Simulation summary

Formula, Symmetry, Case, Method, Remark, Result, experiment
hexagonal WC, P-6m2, +1.5% biaxial strain in the (11-20) plane, r2SCAN+SOC, -, volume 10.6 Å³/atom, "unstrained WC (P-6m2): volume = 10.38 Å³/atom (300 K, diffraction)"
Hf3SiO, Cmcm, -, SevenNet-0 (machine-learned potential), -, volume 16.0 Å³/atom, -
L12 AgPt3, -, +1% uniaxial strain along [110], r²SCAN, -, volume 15.7 Å³/atom, unstrained AgPt3 (Pm-3m): volume = 14.83 Å³/atom (diffraction)
CoFeMn2, Imm2, -, LDA, -, formation energy per atom 0.12 eV per atom, -
RuYCa2O6, C2/m, on the lattice of Ca2ScRuO6, HSE, -, calculated VBM–CBM gap 2.06 eV, -
AgPtB2F8, P-3m1, -, mBEEF, -, density of states within about 0.4 eV of the Fermi energy 0.494 states/eV per atom, -
Pb2ZrTiN4, P4mm, -, GGA-PBEsol, doubtful: the gap is so narrow that the bands may be inverted, effective mass of electrons 0.32 mₑ, -
C18H10Cl2O2Te2, P-1, -, HSE06+D3, -, volume 12.5 Å³/atom, -
yttrium oxide fluoride (YOF), P4/nmm, -, r²SCAN, -, calculated VBM–CBM gap 3.26 eV, YOF (R-3m): band gap = 7.2 eV (powder)
CsNa2As, R-3m, -, AM05, -, total-energy difference E − E_Pmmn 37.60 meV per atom, -
As2Ir2O7, Fd-3m, -, GGA-PBEsol, -, reflectivity R(λ = 589 nm) 19.48 %; Im(ñ) at 589 nm 0.897; refractive index at a wavelength of 193 nm 1.919, -
BiLi, P63/mmc, -, vdW-DF-C09, -, average vF 6.525 10⁵ m/s, -